Computed values

Crystal	Symmetry	Case	Method	Volume [Å³ per atom]	experiment
BaTiO3	Amm2	at 10 GPa	rigid-ion Morse (force field)	12.1	BaTiO3 (Amm2) at ambient pressure: volume 12.87 Å³/atom (diffraction)
rock-salt VC	Fm-3m	-	DFT-r2SCAN	9.0	volume 9.14 Å³/atom (diffraction)
CsCr2P2	I4/mmm	-	PET-OMat-S (machine-learned potential)	23.9	-
GaPtLi$_2$	F-43m, no. 216	-	DFT-PBEsol	13.6	volume 13.97 Å³/atom (diffraction)
hawleyite (cadmium sulfide)	-	uniaxial strain ε = +1.5% along [001]	DFT-PBEsol	24.9	unstrained CdS (F-43m): volume 24.81 Å³/atom (diffraction)
ScB$_7$N$_8$	Cmm2, no. 35	-	rev-vdW-DF2	9.0	-
Zn$_7$Au$_4$Gd$_3$	Immm, no. 71	-	PBE+U	19.3	-
Au$_2$NaN	P4/mmm, no. 123	-	DFT (LDA)	20.3	-